First-principles data

PBEsol+SOC predicts that NpAs (neptunium arsenide) (Fm-3m, cubic) has a density of electronic states g(E) within roughly 0.2 eV on either side of the Fermi level of 2.745 states/eV per atom, a maximum local spin moment of 3.104 Bohr magnetons and a largest magnitude of the atomic orbital moment μ_L of 3.662 Bohr magnetons. When it is measured, the ordered moment is 2.5 μB (for Np).
HSE06 hybrid DFT predicts that Sc3Au2Ga4 (C2/m) has a density of electronic states g(E) within roughly 0.2 eV on either side of the Fermi level of 0.361 states/eV per atom.
MS-PBEl predicts that intermetallic Au4Ga3Bi3 (P3m1, trigonal) (-0.5% biaxial strain in the (0001) plane) has a density of electronic states g(E) within roughly 0.2 eV on either side of the Fermi level of 0.408 states/eV per atom.
SCAN gives PtAgCuAl (Pmmm) a density of electronic states g(E) within roughly 0.2 eV on either side of the Fermi level of 0.346 states/eV per atom and an avg. Fermi velocity v_F of 7.559 10⁵ m/s.
SOGGA predicts that intermetallic MoNi5 (Cmmm, orthorhombic) has a density of electronic states g(E) within roughly 0.2 eV on either side of the Fermi level of 0.906 states/eV per atom.
optB88-vdW predicts that ordered W0.5Mo0.5IrRu2 (Amm2, orthorhombic) (on the lattice of WMoIr2Co4) has a density of electronic states g(E) within roughly 0.2 eV on either side of the Fermi level of 0.562 states/eV per atom.
DFT (PBEsol) gives Np (P4/nmm) (+3.6% biaxial strain in the (001) plane, other dimensions held) a density of electronic states g(E) within roughly 0.2 eV on either side of the Fermi level of 2.722 states/eV per atom, an avg. Fermi velocity v_F of 1.767 10⁵ m/s, a strain energy per atom of 80.86 meV atom⁻¹ and a mean biaxial stress (tension positive) of 17.86 GPa.
r2SCAN meta-GGA gives intermetallic W2Ir3Co3 (P-6m2, hexagonal) a density of electronic states g(E) within roughly 0.2 eV on either side of the Fermi level of 0.406 states/eV per atom, a spin polarisation of the electronic states near the Fermi level of 2.06 % and a maximum local spin moment of 1.417 Bohr magnetons.
DFT (PBEsol) gives RbSiO (I4/mmm) a density of electronic states g(E) within roughly 0.2 eV on either side of the Fermi level of 0.198 states/eV per atom.
HSE06 hybrid DFT predicts that RuCo2NiSi2 (ruthenium cobalt nickel silicide) (P3m1, trigonal) has a density of electronic states g(E) within roughly 0.2 eV on either side of the Fermi level of 0.208 states/eV per atom, a spin polarisation of the electronic states near the Fermi level of 70.10 % and a maximum local spin moment of 1.618 Bohr magnetons.
DFT (PBEsol) predicts that InCoSb (indium cobalt antimonide) (F-43m, cubic) has a density of electronic states g(E) within roughly 0.2 eV on either side of the Fermi level of 0.643 states/eV per atom, an avg. Fermi velocity v_F of 4.955 10⁵ m/s, a Voigt–Reuss–Hill shear modulus of 39.28 GPa, an E_Hill of 105.0 GPa, a C11 of 177.2 GPa and a C12 of 72.15 GPa.
DFT-LDA gives intermetallic CoPtNi3Al3 (Amm2, orthorhombic) (+1.5% biaxial strain in the (010) plane) a density of electronic states g(E) within roughly 0.2 eV on either side of the Fermi level of 0.644 states/eV per atom.